Computed values

compound & symmetry & system & experiment & method & remark & result \\
\hline
Pb3S2BrCl & Cm & - & - & PET-OMat-S (machine-learned potential) & without LO-TO splitting & highest Γ-point phonon frequency 225 cm-1 \\
Cd4SeTe3 & Pmm2 & - & - & PET-MAD-S 1.6+D3(BJ) (machine-learned potential) & - & mean atomic volume 32.9 Å3/atom \\
CuO & P42/mmc & +4.5% biaxial strain in the (100) plane & unstrained CuO (monoclinic (tenorite), C2/c): highest zone-centre phonon 625 cm⁻¹ (powder, 300 K, Raman spectroscopy) & HSE & without LO-TO splitting & highest Γ-point phonon frequency 538 cm-1 \\
In2AlN2As & P3m1 & - & - & r²SCAN & without LO-TO splitting & highest Γ-point phonon frequency 731 cm-1 \\
SrNi2As2 & P-3m1 & - & - & r²SCAN & - & mean atomic volume 19.2 Å3/atom \\
P2Te5 & Fdd2 & - & - & PBE0-1/3 & - & calculated smallest valence-to-conduction band gap at the same k-point 2.462 eV \\
cubic perovskite CsCaBr3 & Pm-3m & +1% uniaxial strain along [001] & - & GW (G0W0@LDA) & - & calculated smallest valence-to-conduction band gap at the same k-point 6.705 eV \\
CoMo3 & Immm & - & - & HSE & without LO-TO splitting & highest Γ-point phonon frequency 263 cm-1 \\